Calculated properties

| Formula | Symmetry | Case | observed | Functional | Remark | Result |
|---|---|---|---|---|---|---|
| LiCoAlF6 | P-31c | - | - | PBE+U | - | average volume per atom 10.5 A^3/atom |
| tetragonal ordered PbS0.2Te0.8 | I4/mmm | -1.5% isotropic strain within the (001) plane | - | PBE | - | lattice parameter along the a axis 4.514 Å; c lattice constant 32.35 Å; theoretical density 7.953 g/cc; ⟨dNN⟩ 3.133 Å; distance from lead to the closest atom in its first coordination shell 2.983 Å; largest Pb–ligand distance in the first coordination shell 3.389 Å |
| Si3N4 | I-43d | on the lattice of Ge3N4 | unstrained Si3N4 (amorphous): band gap 5.0 eV (stoichiometric) | HSE06@PBE | - | calculated electronic band gap 3.89 eV |
| In2Ga2P3Sb | Amm2 | - | - | PET-OMat-S (machine-learned potential) | - | ΘD (elastic) 283.7 K |
| monoclinic FePS3 | C2/m | - | a = 5.939, b = 10.296, c = 6.716 Å (monoclinic layered, powder XRD, on the paper's own axes), density 3.1 g/cm³ (X-ray density, X-ray diffraction) | rev-vdW-DF2 | not the ground state | lattice parameter along the a axis 5.855 Å; unit-cell edge length b 10.30 Å; c lattice constant 6.533 Å; theoretical density 3.232 g/cc; ⟨dNN⟩ 2.120 Å; lattice parameter β (conventional cell) 107.3 ° |
| rhombohedral ZrCdN2 | R-3m | - | - | MACE-MPA-0 (machine-learned potential) | - | average volume per atom 13.3 A^3/atom |
| tetragonal AlRuLa2O6 | I4/m | +0.75% isotropic strain within the (001) plane | - | PBEsol | - | average volume per atom 11.5 A^3/atom |
| rock-salt HfN | Fm-3m | - | volume 11.53 Å³/atom (diffraction) | SevenNet-0 (machine-learned potential) | - | average volume per atom 11.7 A^3/atom |
| rutile VO2 | P4_2/mnm | - | - | PBEsol | - | net magnetic moment μ 0.33 μB/atom |
| hexagonal Ti | P6/mmm | under 3 GPa pressure | Ti (P63/mmc) at ambient pressure: band gap 0 eV (a metal, no gap) | vdW-DF | - | calculated electronic band gap 0.00 eV |
| cubic NaI | Fm-3m | - | band gap 5.9 eV (at an uncertain temperature) | GW (G0W0 from PBE) | - | calculated direct band gap 5.799 eV |
| monoclinic Y2GeSiO7 | Cm | - | - | MACE-MPA-0+D3(BJ) (machine-learned potential) | - | GH 49.52 GPa; Hill-averaged Young's modulus 131.6 GPa |